1. niobium monosulfide (NbS) in P-6m2, No. 187, biaxial ε∥ = +2%, (10-10) plane: rev-vdW-DF2 electronic DOS in a window of about ±0.2 eV centered on the Fermi energy 0.663 states/eV per atom, average Fermi velocity 5.497 10⁵ m/s, strain-induced change in total energy 13.31 meV/atom, half-trace of the in-plane stress tensor (compression negative) 6.560 GPa
2. LiCu3TiTe4 in P-43m, No. 215, biaxial ε∥ = +1.5%, (111) plane: hybrid DFT (HSE06) (remark: without LO-TO splitting) top zone-centre optical mode 296 cm⁻¹
3. ScMnCo4 in F-43m, No. 216: LDA+U+SOC net spin moment 1.33 μB per atom
4. Ir5RhSi4 in C2/m, +3.6% biaxial strain in the (001) plane, other dimensions held: DFT-PBEsol frequency of the lowest Γ-point optical mode (negative values denote imaginary frequencies) 60.77 cm⁻¹
5. AuAlSeS in P2, No. 3: SevenNet-0 (machine-learned potential) S-wave velocity of the polycrystalline material 1.923 km/s, ΘD (elastic) 232.6 K
6. LiClF2 in P63/mmc, No. 194: DFT (LDA) (remark: without LO-TO splitting) top zone-centre optical mode 648 cm⁻¹
7. Al3GaC2O2 in Fmm2, +1.6% uniaxial strain along [010]: DFT-PBEsol frequency of the lowest Γ-point optical mode (negative values denote imaginary frequencies) 162.8 cm⁻¹
8. CsLiZrF6 in P312, No. 149: r2SCAN+rVV10 atomic volume 18.2 Å^3/atom
9. CaWO4 in I41/a: PET-OMAD-S (machine-learned potential) atomic volume 12.8 Å^3/atom; vs expt.: volume 13.04 Å³/atom (298 K, diffraction)
10. NiAgIn4 in P4/mmm, No. 123, at 6 gigapascals: HISS frequency of the lowest Γ-point optical mode (negative values denote imaginary frequencies) 86.15 cm⁻¹
11. Sc4Zn3AgSn4 in Imm2, No. 44: DFT (LDA) computed energy band gap 0.00 eV
12. VNbCSn in P-3m1, No. 164: PET-MAD-S 1.6 (machine-learned potential) frequency of the lowest Γ-point optical mode (negative values denote imaginary frequencies) 71.65 cm⁻¹
13. In7AlSb8 in R3m: DFT-PBEsol (remark: without LO-TO splitting) top zone-centre optical mode 301 cm⁻¹
14. AgZnGaSe3 in Cm, No. 8: hybrid DFT (HSE06) computed energy band gap 1.10 eV
15. PbSr3S4 in P4/mmm: DFT (LDA) atomic volume 25.6 Å^3/atom
16. ZrMo2N3 in P4/nmm, No. 129: WC electronic DOS in a window of about ±0.4 eV centered on the Fermi energy 0.538 states/eV per atom
17. titanium(IV) nitride (Ti3N4) in I-43d, No. 220, fixed Zr3N4 cell: DFT-PBEsol computed direct band gap 0.417 eV
18. BaAu2Sn2 in I4/mmm, +1.5% shear strain between [110] and [001]: hybrid DFT (HSE06) computed energy band gap 0.00 eV
19. In2Al2P3As in R3m, +3% biaxial strain in the (0001) plane, other dimensions held: hybrid DFT (HSE06) ⟨dNN⟩ 2.477 Å, minimum first-shell distance around In 2.566 Å, distance from In to its farthest first-shell neighbor 2.654 Å
20. A15 V3Ir, biaxial ε∥ = +3.6%, (111) plane: DFT (r2SCAN) electronic DOS in a window of about ±0.2 eV centered on the Fermi energy 0.593 states/eV per atom, strain-induced change in total energy 42.31 meV/atom, half-trace of the in-plane stress tensor (compression negative) 13.27 GPa
21. AgIn in I41/amd, No. 141: r2SCAN-L electronic DOS in a window of about ±0.2 eV centered on the Fermi energy 0.345 states/eV per atom, average Fermi velocity 11.16 10⁵ m/s
22. SrPdF6 in Fm-3m: hybrid DFT (HSE06) computed direct band gap 4.550 eV, arithmetic mean of the Voigt and Reuss shear moduli 18.71 GPa, Young's modulus (Voigt–Reuss–Hill average) 49.99 GPa, single-crystal elastic constant C11 129.3 GPa, single-crystal elastic constant C12 11.50 GPa, single-crystal elastic constant C44 6.43 GPa
23. PdB in Cmcm, No. 63: DFT (LDA) atomic volume 10.0 Å^3/atom
24. Ba5Sb2OS in P4/mmm: AM05 (remark: without LO-TO splitting) top zone-centre optical mode 256 cm⁻¹